First-principles data

Within DFT (LDA), Zn3MgTe3Se [Amm2] is found to have an electron effective mass of 0.08 m₀.
As measured, unstrained IrNb3 (A15, Pm-3n) has a band gap of 0 eV (a metal, no gap). Within r2SCAN+SOC, IrNb3 [Pm-3n] (-0.5% biaxial strain in the (001) plane) is found to have a computed VBM–CBM gap of 0.00 eV.
Mg7CaSeSTe6 [Pm] was studied in DFT-r2SCAN, where its E_f equals -1.24 eV/atom.
MgSiS3 [R-3] was studied in PET-OMat-S+D3(BJ) (machine-learned potential), where its volume equals 17.4 Å³ per atom.
PbCd3Se2Te2 [Amm2] was studied in PET-MAD-S 1.6 (machine-learned potential), where its B0 equals 35 GPa.
Within DFT-PBEsol, RuCo3Sr8 [Pm-3m] (remark: without LO-TO splitting) is found to have a highest optical phonon frequency at Γ of 135 cm-1.
VZr3C2N2 [P-6m2] was studied in DFT (LDA), where its volume equals 11.0 Å³ per atom.
Within rigid-ion Morse (force field), magnesium orthogermanate [Imma] (+2% uniaxial strain along [001]) is found to have a strain energy Es of 1.582 meV/atom and a stress along the uniaxial loading direction (positive for tension) of 2.383 GPa.
IrCaLiH6 [F-43m] was studied in DFT-r2SCAN, where its mass per unit volume equals 4.746 g/cm³, its ⟨dNN⟩ equals 1.844 Å, its a-axis lattice constant equals 7.002 Å and its mean bond length between the Li site and its 12 nearest neighbours equals 2.477 Å.
Within DFT-HSE06, Sn2CdMgP2As2 [P1] (-1.5% uniaxial strain along [100]) is found to have a maximum distance from Cd to its first-shell neighbors of 2.666 Å and an average lateral strain of 0.544 %.
Within r2SCAN+SOC, PdTl2F3Br [Amm2] is found to have an electron effective mass of 0.91 m₀.
MnCuSe2 [P-4m2] was studied in rVV10, where its lowest q = 0 optical phonon frequency ν_opt (minus sign if imaginary) equals 94.47 cm-1.
SnAgZr [P63mc] was studied in DFT-PBEsol, where its B0 equals 112 GPa.
Sc3K3Se2STe3 [Cm] (+1.6% uniaxial strain along [100]) was studied in r2SCAN+SOC, where its strain energy Es equals 1.419 meV/atom and its stress along the uniaxial loading direction (positive for tension) equals 0.992 GPa.
Experimentally, GeO2 (P42/mnm) has a volume of 9.23 Å³/atom (diffraction). Within DFT-PBEsol, GeO2 [Ama2] is found to have a volume of 16.3 Å³ per atom.
Al2GaHf [I4/mmm] was studied in DFT (LDA), where its volume equals 16.3 Å³ per atom.
Be4Se3O [P-43m] was studied in DFT-r2SCAN (remark: without LO-TO splitting), where its highest optical phonon frequency at Γ equals 657 cm-1.
Within DFT-PBEsol, AuTi3 [P4/mmm] (+2% biaxial strain in the (001) plane) is found to have a D(E) averaged from about 0.2 eV below to about 0.2 eV above EF of 0.957 states/eV per atom, a ⟨vF⟩ of 2.288 10⁵ m/s, a strain energy Es of 1.529 meV/atom and a direction-averaged in-plane stress σip (positive for tension) of 0.721 GPa.
When SiO2 (amorphous, quartz glass) at ambient pressure is measured, the static permittivity is 3.8. silica [P21] (at 8 GPa) was studied in DFT-r2SCAN, where its static εr equals 4.4.
Within DFT (LDA), RuNbZrC [P-6m2] is found to have a computed VBM–CBM gap of 0.00 eV.
Within DFT-r2SCAN, Ti8CN [Fm-3m] is found to have a D(E) averaged from about 0.4 eV below to about 0.4 eV above EF of 1.150 states/eV per atom, a Γ-point frequency of the computational cell's topmost phonon branch of 603.6 cm-1 and a mixing energy relative to Ti4N and Ti4C in the Pm-3m structure of -5.097 meV/atom.
BiAsTe2S [P2/m] was studied in HSE03, where its computed VBM–CBM gap equals 0.56 eV.
Within MACE-MPA-0 (machine-learned potential), HfSe [P63/mmc] (on the lattice of TiSe) is found to have a lowest q = 0 optical phonon frequency ν_opt (minus sign if imaginary) of 141.5 cm-1.
Within HSEsol, GaInSc2Sr2 [Imma] is found to have a Γ-point frequency of the computational cell's topmost phonon branch of 247.2 cm-1 and a mixing energy relative to SrScIn and SrScGa in the P4/nmm structure of 5.415 meV/atom.